First-principles data

With PBEsol, we obtain for CsKCa2Sb2 [P4mm] a heat of formation of -0.8 eV atom⁻¹.
Calculations on Hf2ZrGeSe8 [Cmmm] with LDA (remark: doubtful: it includes the strain energy of another functional's geometry) yield a heat of formation of -0.9 eV atom⁻¹.
As measured, InNbO4 (P2/c) has a volume of 11.96 Å³/atom (diffraction). Calculations on indium niobate [C2/c] with r2SCAN yield a cell volume per atom of 12 Å³ per atom.
With r2SCAN+D3(BJ)-ATM, we obtain for alpha2-trititanium aluminide (-0.5% biaxial strain in the (11-20) plane) an energy difference ΔE with respect to the unstrained lattice of 0.533 meV per atom and an average in-plane stress (tensile positive) of -1.116 GPa.
Calculations on a sheet of Cd4Se3Te with PBEsol (remark: doubtful) yield a workfunction of 4.8 eV.
With PET-OMat-S (machine-learned potential), we obtain for Mo6PtNi2 [P-3m1] a cell volume per atom of 15 Å³ per atom.
With HSE06, we obtain for ordered Hf0.25Zr0.75O2 [I-42m] a computed bandgap of 5.7 eV.
Calculations on Ta7Pd6 [R-3m] with MACE-MPA-0 (machine-learned potential) yield an incompressibility of 231 GPa.
With PET-OMat-S (machine-learned potential), we obtain for Ga6AlN3P4 [R3m] (remark: without LO-TO splitting) a top zone-centre optical mode of 678 cm-1.
Experiment gives unstrained BaRuO3 (R-3m) a volume of 13.78 Å³/atom (diffraction). With PBEsol, we obtain for 9R-barium ruthenate (+2% biaxial strain in the (0001) plane) a cell volume per atom of 14 Å³ per atom.
Calculations on SbInPAs [R3m] (at 4 GPa) with OFR2 yield an average DOS within approximately ±0.2 eV of the Fermi level of 0.217 states/eV per atom and a Fermi-surface average of vF of 5.445 10⁵ m/s.
Calculations on B3P2As [P3m1] with HSE06 yield a computed bandgap of 1.8 eV.
Calculations on Cd2WNbN4 [P-6m2] (at 5 GPa) with r2SCAN yield an average DOS within approximately ±0.2 eV of the Fermi level of 0.350 states/eV per atom.
Calculations on NbPt [P2/m] (on the lattice of NbRh) with r2SCAN yield a R(589 nm) of 59.33 %, a refractive index n (λ = 589 nm) of 3.405, a 589 nm extinction coefficient of 3.752, a refractive index n (λ = 193 nm) of 1.683 and a 193 nm extinction coefficient of 2.439.
Calculations on Ru3Ni [P63/mmc] (at 8 GPa) with vdW-DF-cx yield an average DOS within approximately ±0.2 eV of the Fermi level of 1.205 states/eV per atom.
Calculations on BaSrBi4O8 [Cm] with TASK yield a CBM effective mass of 0.47 m_e.
Calculations on MgCdHg2Se4 [I-42m] with SevenNet-0 (machine-learned potential) yield a minimum optical phonon frequency ω_min at the Γ point (imaginary modes negative) of 16.92 cm-1.
With r2SCAN+SOC, we obtain for Mg5Cd [Amm2] a cell volume per atom of 22 Å³ per atom.
With r2SCAN+D3(BJ)-ATM, we obtain for K2CdTiO4 [I-4] a heat of formation of -2.3 eV atom⁻¹.
With rSCAN, we obtain for CsRbAgAs [P21/m] (remark: doubtful) a CBM effective mass of 0.32 m_e.
Calculations on Ta5Cu [C2/m] with r2SCAN yield an average DOS within approximately ±0.2 eV of the Fermi level of 0.782 states/eV per atom.
Calculations on Hf2Sn2S5Se3 [P3m1] with PET-OMat-S+D3(BJ) (machine-learned potential) yield an incompressibility of 40 GPa.
With r2SCAN, we obtain for Rb3MnO4 [I-42m] (at 0.5 GPa) a maximum site-projected spin moment of 1.697 Bohr magnetons.
Experimentally, NiTiO3 (R-3) has a formation enthalpy of -1202.4 kJ/mol (298 K). Calculations on ilmenite NiTiO3 [R-3] with GAM (remark: not the ground state; doubtful: it includes the strain energy of another functional's geometry) yield a heat of formation of -1.7 eV atom⁻¹.
Calculations on Hf3Co3GeSi2 [P-6] with PET-OMat-S (machine-learned potential) yield a heat of formation of -0.7 eV atom⁻¹.
With SCAN, we obtain for Sr2FeTaO6 [Fm-3m] a maximum site-projected spin moment of 4.156 Bohr magnetons.
Calculations on Ge3Si4C3 [Cm] (+1.5% biaxial strain in the (100) plane) with HSE06 yield a computed bandgap of 0.0 eV.
Calculations on Ga5B3N7Sb [P3m1] with r2SCAN yield a computed bandgap of 0.0 eV.
Calculations on TiNi2Pt [P4/mmm] (+3% biaxial strain in the (001) plane, other dimensions held) with rSCAN yield a Fermi-surface average of vF of 1.871 10⁵ m/s.
Calculations on CsK2I3 [P-3m1] with HSE06 yield a heat of formation of -1.7 eV atom⁻¹.
With PBEsol, we obtain for Zr5Au4Co [P4/mmm] a cell volume per atom of 18 Å³ per atom.
Calculations on Co10NiPtAl4 [Imm2] with SOGGA yield a net spin moment of 0.8 μB/atom.